DFT results

formula  space group  system  functional  remark  result  measured
SnCSi  P-3m1  -  GGA-PBEsol  -  incompressibility 106 GPa  -
Fr2CsHF2  C2/m  -  r²SCAN  -  static ε_r 9  -
CaAl2PtPb  Fmm2  -  r²SCAN  -  cell volume per atom 22 Å^3/atom  -
MgTiTeO6  P312  -  HSE06  -  computed lowest direct band-gap energy E_dir 4.126 eV  -
Pb3SiGe4  Amm2  -  N12  -  cell volume per atom 29 Å^3/atom  -
TaTi5C3  P31m  -  PET-OMAD-S (machine-learned potential)  -  ΔE_f -0.7 eV/atom  -
AlPt  P4/mmm  -  PET-OMat-S (machine-learned potential)  -  largest normal-mode wavenumber at the simulation cell's Brillouin-zone center 273.0 1/cm  -
GaGeTe  C2/m  +2.25% axial strain in the [100] direction  BEEF-vdW  -  cell volume per atom 31 Å^3/atom  -
Sc2Co3Ga  R-3m  -  LDA  -  density of states within about 0.2 eV of the Fermi energy 1.126 states/eV per atom  -
GdSH  P63/mmc  -  GGA-PBEsol  -  incompressibility 96 GPa  -
Ag2TiCrS4  P2/m  using the Na2TiCrS4 cell parameters  HSE06  -  total magnetic moment per atom 0.5 Bohr magnetons per atom  -
AgCuSb  F-43m  -  LDA  without LO-TO splitting  highest optical phonon frequency at Γ 188 1/cm  -
MgCdHgSe3  P-4m2  -  r²SCAN  -  computed bandgap 0.9 eV  -
RuAl2  Fm-3m  -  GGA-PBEsol  -  cell volume per atom 16 Å^3/atom  -
Cd2SnSiAs4  I-4  -  r²SCAN  -  electron effective mass 0.04 m_0  -
CaCu2SiS4  I-42m  -  r²SCAN  doubtful: two programs disagree under PBEsol  electron effective mass 0.92 m_0  -
MgY2In  Fm-3m  -  GGA-PBEsol  -  incompressibility 57 GPa  -
cubic Cs2AgBiCl6  -  -2.4% biaxial strain parallel to (001), zero out-of-plane strain  GGA-PBEsol  -  softest optical mode frequency at q = 0 (negative if unstable) -37.42 1/cm; average electronic part of the relative permittivity 4.681; static refractive index n(0) averaged over directions 2.163; linear birefringence (e-ray index minus o-ray index) -0.040  -
VWS4  Amm2  using the NbWS4 cell parameters  r²SCAN+SOC  -  total magnetic moment per atom 0.2 Bohr magnetons per atom  -
Nb2ZrTiN4  P3m1  -  GGA-PBEsol  -  incompressibility 305 GPa  -
In2Al4P3As3  P3m1  -  r²SCAN+SOC  -  computed bandgap 1.0 eV  -
HfS2BrCl  P1  -  LDA (VWN)  -  computed bandgap 1.5 eV  -
Rb4H4TeS3  Cm  -  BLYP+D3  -  cell volume per atom 27 Å^3/atom  -
pyrite-type PdAs2  -  -  PET-OMAD-S (machine-learned potential)  -  cell volume per atom 18 Å^3/atom  volume = 17.87 Å³/atom (diffraction)